Crystal, Symmetry, Case, Functional, Remark, Result, experimental value
L12 TiCo3, Pm-3m, -, DFT (PBEsol), -, lattice constant a 3.554 Å; ρ 8.314 g/cm^3; average nearest-neighbor distance 2.513 Å; shortest interatomic distance 2.513 Å, a = 3.571 Å (diffraction)
tetragonal niobium phosphide, I4_1md, -, HSE06 hybrid DFT, "doubtful: the step to a band edge, which was taken from another method's bands, may not hold here", calculated bandgap 0.00 eV, "band gap 0 eV (a metal, no gap)"
KNaZn2F6, Fm-3m, -, DFT (PBE), doubtful: the cell and its end members may not have kept one structure, KZnF3–NaZnF3 mixing energy (Pm-3m endmembers as reference) 2.152 meV/atom, -
MoP, P-6m2, "(11-20) surface, 14.6 Å film", DFT (PBEsol), -, E_vac − E_F 4.65 eV, -
Cu3Sn, P63/mmc, "In substituting for Sn, 1 in 6", DFT-LDA, -, "near-Fermi-level density of states (DOS, window half-width ≈ 0.4 eV) 0.266 states/eV per atom", -
monoclinic ordered In0.5Ga0.25Al0.25N, Cm, -, GFN1-xTB (tight binding), -, atomic volume 14.8 Å^3/atom, -
Rb4TiSe4, P-43m, "neutral Ti vacancy, 36-atom cell, from the pure elements", SevenNet-0+D3(BJ) (machine-learned potential), -, formation energy E_f 5.58 eV, -
orthorhombic PtNi2, Immm, "(100) surface plane, 6.7 Å thick", DFT (PBEsol), doubtful: it includes the strain energy of another functional's geometry, specific surface energy 2.42 J m⁻², -
In2GaAl2As5, Cm, "neutral As vacancy (next to 3 Ga and 1 In), 30-atom cell", DFT (PBEsol), -, calculated energy gap between occupied and unoccupied states 0.000 eV, -
CaHfSi2, Amm2, "(010) surface, 4.0 Å film", rVV10, -, Fermi-level density of states 0.879 states/eV per atom, -
monoclinic CoPdSi2, P2_1, -, PET-OMat-S (machine-learned potential), -, atomic volume 12.6 Å^3/atom, -
orthorhombic Cs2AgAuO2, Fmmm, -, DFT (PBEsol), -, ρ 6.372 g/cm^3; average nearest-neighbor distance 2.320 Å; lattice constant a 6.138 Å; unit cell dimension b 14.04 Å; lattice parameter c 14.58 Å; mean bond length at the Au site for 2-fold coordination 2.012 Å, -
ZrSiSe, P4/nmm, -, DFT (PBEsol), -, enthalpy of formation -1.18 eV atom⁻¹, -
cubic Ga4P3N, P-43m, -, DFT (PBE), doubtful, "near-Fermi-level density of states (DOS, window half-width ≈ 0.4 eV) 0.033 states/eV per atom", -
tetragonal silica, I4_1/amd, "(100) surface plane, 7.0 Å thick", DFT (PBEsol), -, average nearest-neighbor distance 1.701 Å; slab thickness d between the centres of the outermost atoms 5.483 Å; shortest interatomic distance 1.628 Å, -
tetragonal NiAgCu2Al2, P4mm, "(110) surface plane, 6.4 Å thick", AM05, doubtful, "near-Fermi-level density of states (DOS, window half-width ≈ 0.2 eV) 0.380 states/eV per atom", -
Pd6Ge2Si, P3, "As substituting for Ge (9-fold site), 1 in 6", DFT (PBEsol), -, energy of substitution 0.49 eV, -
rock salt tin(II) telluride, -, "(001) surface plane, 9.4 Å thick", PET-MAD-S 1.6 (machine-learned potential), -, specific surface energy 0.26 J m⁻², -
monoclinic YSc6N7, C2/m, -, PET-MAD-S 1.6 (machine-learned potential), -, shear modulus (VRH average) 156.6 GPa; Young's modulus (Voigt–Reuss–Hill average) 366.2 GPa; Poisson's ratio (Voigt–Reuss–Hill average) 0.170, -
cubic Li2CdPd, Fm-3m, "gallium substituting for palladium (GaPd), 1/8 substitution", r2SCAN meta-GGA, doubtful: the cell may not be fully relaxed, average nearest-neighbor distance at the 8-coordinate dopant site 2.703 Å, -
cubic PdZnAl, F-43m, "(110) surface plane, 10.4 Å thick", DFT (PBE), -, E_vac − E_F 4.29 eV, -
cubic PdPtCu6, Fm-3m, -, DFT (PBE), -, enthalpy of formation -0.12 eV atom⁻¹, -
hexagonal Nb3Te4, P6_3/m, "(0001) surface plane, 9.1 Å thick", DFT-LDA, -, E_vac − E_F 4.70 eV, -
rhombohedral Bi3Sb, R3m, "germanium substituting for antimony (GeSb), biaxial ε_∥ = +1.5% on (0001), 25% Ge", DFT (PBE), -, calculated energy gap between occupied and unoccupied states 0.000 eV, -
orthorhombic ordered Ta0.5Nb0.5MoP2, Amm2, "lead substituting for molybdenum (PbMo) (site 1 of 2), 1/6 substitution", r2SCAN meta-GGA, -, "near-Fermi-level density of states (DOS, window half-width ≈ 0.4 eV) 0.425 states/eV per atom", -
monoclinic ordered Hf0.5Ti0.5O2, Pc, "(010) surface plane, 5.3 Å thick", DFT (PBEsol), -, valence band maximum below the vacuum level 8.02 eV, -
NaCl-type tin monoselenide, -, "(110) surface plane, 6.3 Å thick", LAK, -, E_vac − E_F 3.90 eV, SnSe (Pnma): work function 3.9 eV
hexagonal MoSSe, P-6m2, "neutral vacant molybdenum site (VMo) (next to 6 Se), 24-atom supercell", GFN1-xTB (tight binding), doubtful: it relaxed to a cell whose proportions differ from the given one's by over 8%, calculated energy gap between occupied and unoccupied states 0.000 eV, -
rhombohedral Ga7Te10, R32, "neutral vacant tellurium site (VTe) (site 2 of 5), 34-atom supercell", optB86b-vdW, -, calculated maximum bandgap in the neighbourhood of the Fermi energy 0.748 eV; calculated energy gap between occupied and unoccupied states 0.748 eV, -
monoclinic Ge3CSi6, Cm, -, AM05, -, "near-Fermi-level density of states (DOS, window half-width ≈ 0.4 eV) 0.051 states/eV per atom", -
ordered Hf0.25Ti0.5Zr0.25Se1.75Te0.25, -, sheet, DFT (PBE), -, enthalpy of formation -1.18 eV atom⁻¹, -
orthorhombic CsRbSiAs2, Ima2, "tin substituting for arsenic (SnAs) (8-fold site), 1/12 substitution", DFT (PBEsol), -, lattice constant a 6.453 Å; unit cell dimension b 14.20 Å; lattice parameter c 7.456 Å; average nearest-neighbor distance at the 2-coordinate dopant site 2.612 Å; relative change in volume per atom 2.378 %, -